DFT results

Within LDA, LaYCN2O2 in P3m1 is found to have a cell volume per atom of 14.6 Å^3/atom.

BiSI in P3m1 was studied in SevenNet-0+D3(BJ) (machine-learned potential), where its cell volume per atom equals 31.3 Å^3/atom. Experiment gives BiSI (Pnma) a volume of 29.62 Å³/atom (diffraction).

Within r2SCAN, triclinic VCsTeSe₂ in No. 2 is found to have a cell volume per atom of 33.8 Å^3/atom.

Within r2SCAN, orthorhombic Pb₂GeSSe₂ in No. 44 is found to have a cell volume per atom of 26.7 Å^3/atom.

Within rev-vdW-DF2, orthorhombic RuTa in No. 62 is found to have a cell volume per atom of 15.9 Å^3/atom. In the lab, RuTa (P4/mmm) shows a volume of 15.37 Å³/atom (diffraction).

tetragonal Y₂N in No. 141 was studied in PBEsol, where its cell volume per atom equals 20.0 Å^3/atom.

orthorhombic Co₅Si in No. 38 was studied in HSE06 (remark: doubtful: this method may have relaxed the cell to another structure than the given one), where its cell volume per atom equals 11.4 Å^3/atom.

MgZn2O3 in I-4m2 (at 15 GPa) was studied in PBEsol, where its cell volume per atom equals 10.8 Å^3/atom.

Within HSE03, orthorhombic GaRh₂Pt in No. 65 is found to have a cell volume per atom of 14.0 Å^3/atom.

tetragonal SnCdNa₂Te₄ in No. 82 was studied in AM05+U, where its cell volume per atom equals 38.5 Å^3/atom.

rhombohedral AlCuF₆ in No. 148 was studied in SevenNet-0 (machine-learned potential), where its cell volume per atom equals 12.4 Å^3/atom.

Within MACE-MPA-0 (machine-learned potential), rhombohedral Cu₃Ni₂ in No. 166 is found to have a cell volume per atom of 11.5 Å^3/atom.